Simulation summary

r²SCAN gives IrCu3H6 in P-31c a net moment of 0.00 μB/atom.
r²SCAN predicts that NaTl2BiF6 in Fm-3m has a volume of 17.9 Å³/atom.
r²SCAN+rVV10 gives InHg2AgSe4 in I-4 a calculated band gap of 0.00 eV.
r²SCAN predicts that Mg4NiSiH4 in C2/m has a net moment of 0.00 μB/atom.
PBEsol gives CuO in Cccm a density of 6.83 g/cm³ and a states at Fermi level of 0.51 per eV per atom. When CuO (tenorite, C2/c) is measured, the density is 6450 kg/m³.
r²SCAN predicts that Li5O11 in Imm2 has a density of 2.30 g/cm³, an energy above competing phases of 97 meV/atom, a cohesive energy of 3.31 eV/atom and a states at Fermi level of 0.38 per eV per atom.
r²SCAN+rVV10 gives Nb3TaHf4O18 in P1 an energy of formation of -3.39 eV/atom.
PET-OMat, harmonic (on a structure that the potential relaxed and DFT didn't) gives Mn2La2O7 in Cmc21 a lowest optical phonon at Γ (negative if imaginary) by a learned potential of 51 cm⁻¹, a highest phonon at Γ without the LO shift by a learned potential of 677 cm⁻¹, a lowest phonon among the waves that double the cell (negative if imaginary) by a learned potential of -104 cm⁻¹, a most imaginary phonon (negative, or 0 if there is none) by a learned potential of -104 cm⁻¹ and a top of the phonon spectrum by a learned potential of 686 cm⁻¹.
r²SCAN+D4 gives CuCO2F in I-42m a volume of 13.8 Å³/atom.
r²SCAN gives WNb3B2C3 in R3m a density of 9.29 g/cm³, a cohesive energy of 7.46 eV/atom and a states at Fermi level of 0.27 per eV per atom.
r²SCAN predicts that SrBr2 in Pnnm has a volume of 38.3 Å³/atom. Experiment gives SrBr2 (P4/n) a volume of 32.08 Å³/atom (diffraction).
r²SCAN+rVV10 predicts that KB3O5 in P1 (no spin) has an energy of formation of -2.59 eV/atom. Experimentally, K2B6O10 (phase not stated) has a formation enthalpy of -1107.4 kcal/mol (polycrystal, 298 K, solution calorimetry).
r²SCAN predicts that Fe4TlTe5 in C2/m has a density of 5.56 g/cm³, an energy above competing phases of 22 meV/atom and a cohesive energy of 3.35 eV/atom.
r²SCAN predicts that PbEuCa in Pnma has an energy of formation of -0.72 eV/atom.
DD-r²SCANH with spin-orbit coupling gives RbLuO4 in I-42d an excess of the least direct gap over the band gap by DD-r2SCANH of 0.02 eV.
r²SCAN gives GdCr3Si2 in P6/mmm a volume of 16.7 Å³/atom.
r²SCAN gives the (110) facet of B2 AlRu in Pm-3m a work function of 4.77 eV.
the RPA on formation and cohesion (on PBEsol's orbitals) predicts that AlKO2 in I-42d has a formation energy by the RPA of -2.82 eV per atom and a cohesive energy by the RPA of 5.03 eV per atom. In experiments on AlKO2 (Pbca), the formation enthalpy is -1141 kJ/mol (298 K).
HSE06 gives Th2AcO4N in R3m a calculated band gap of 4.03 eV.
r²SCAN gives MgH2 in P4/nmm a calculated least direct gap of 4.50 eV.
r²SCAN+U+rVV10 gives VCrICl3 in C2/c a density of 3.59 g/cm³ and an energy above competing phases of 83 meV/atom.
r²SCAN+U predicts that U5Ce2O13 in C2 has an energy of formation of -3.69 eV/atom.
r²SCAN gives LiAlVO3 in C2/m a density of 4.31 g/cm³, an energy above competing phases of 40 meV/atom and a cohesive energy of 5.76 eV/atom.
PBEsol predicts that AuTm in Cmcm (remark: 4f levels left out) has a calculated band gap of 0.00 eV.
r²SCAN+rVV10 predicts that BeHF in Cmce has an energy of formation of -1.73 eV/atom.
LDA predicts that HP-Bi2O3 in P31c (compare: structure) has a volume in LDA of 14.72 Å³ per atom and a formation energy in LDA of -1.432 eV per atom. Measurements on Bi2O3 (P-421c) find a volume of 16.91 Å³/atom (diffraction). Measurements on Bi2O3 (monoclinic, P21/c) find a formation enthalpy of -574 kJ/mol, or -1.19 eV/atom (298 K).
r²SCAN+rVV10 predicts that NiPtC6N6 in Fm-3m has a density of 2.43 g/cm³, an energy above competing phases of 388 meV/atom and a cohesive energy of 5.80 eV/atom.
r²SCAN gives MnOF2 in Cc a calculated least direct gap of 1.22 eV.
r²SCAN gives BiInTe3 in P3m1 an electronic permittivity by r2SCAN of 13.36.
r²SCAN+rVV10 gives PtZnO3 in R-3 a net moment of 0.00 μB/atom.
PBE predicts that Nb3IrB3 in C2/m has an energy of formation of -0.72 eV/atom.
r²SCAN+U gives CrMgO2 in I4/mcm a volume of 10.7 Å³/atom.